orthorhombic NbTiSrBaO6 (Pmmm) by r2SCAN → energy of formation -3.28 eV/atom
trigonal NbTaSSe3 (P3m1), neutral S_Ta (next to 6 Se), periodic cell with 36 atoms by PBE+D3(BJ) → mean outward shift of the defect site's first shell of neighbours 0.086 Å, largest shift of a host atom 0.207 Å
GeS, Sb substituting for S in a sheet, 6.25% Sb by HSE06 (remark: doubtful: the step to a band edge, which was taken from another method's bands, may not hold here) → calculated gap between filled and empty levels 0.297 eV
rock-salt BaTe (Fm-3m), (110) surface, 4.9 Å film by PBEsol → ionization energy 4.44 eV; vs measured: BaTe (cubic, Fm-3m): ionisation energy = 4.8 eV (298 K, photoelectric threshold)
hexagonal GaInSe2 (P-6m2), Hg_In, substitution level 1/8 by PBE+D3(BJ) (remark: doubtful: the moment doesn't fit the electron count, so bands are partly filled on this k-mesh) → net spin moment of the cell 0.531 μB, largest spin moment on one atom 0.018 μB
H2Al2SO3, neutral Vac_S in a sheet, periodic cell with 32 atoms by vdW-DF-C09 (remark: doubtful) → electron affinity 0.97 eV
In (I4/mmm), (100) surface, 16.8 Å film by r2SCAN → work function 3.96 eV; vs measured: In (I4/mmm): work function = 4.12 eV
rhombohedral BeK4PAs (R3m), neutral Be_P, periodic cell with 28 atoms by PBE+D3 (remark: doubtful: a missing or small moment may come from starting with too little spin, or none) → net spin moment of the cell 0.000 μB, largest spin moment on one atom 0.000 μB
hexagonal Hf3CN2(10-10) surface (P6322), 9.4 Å slab by PBEsol → surface energy 3.36 J/m2
rhombohedral CrAuS2 (R-3m), neutral Vac_Cr, periodic cell with 32 atoms by LAK (remark: doubtful: the moment doesn't fit the electron count, so bands are partly filled on this k-mesh) → net spin moment of the cell 5.778 μB, largest spin moment on one atom 2.987 μB
Re2HfS3Se3, two-dimensional structure by HSE06 → calculated band gap 0.87 eV
rhombohedral Bi2AgIrLu2 (R3m), neutral Lu_Ag, periodic cell with 24 atoms by r2SCAN+rVV10 (remark: doubtful: the average over energy may be far from the value at the Fermi level itself, and can even change the other way) → density of states within about 0.4 eV of the Fermi level 0.227 states/eV per atom
Ge2PBr (Pmn21), sheet, 2 layers by HSE06@PBE → electron affinity 4.10 eV
Ti2NbAlC2 (P3m1), neutral Nb-on-Ti antisite (site 4 of 4), 48-atom cell, from the pure elements by PET-MAD-S 1.6 (machine-learned potential) → defect formation energy 0.61 eV
wurtzite aluminum arsenide(10-10) surface, 7.0 Å slab by PBE+D3(BJ) → ionization energy 5.30 eV; vs measured: AlAs (F-43m): ionisation energy = 6 eV
Cd3HgS2Se2 (Pmm2), As substituting for Se (next to 2 Cd and 2 Hg), 1 in 8 by LDA → calculated gap between filled and empty levels 0.000 eV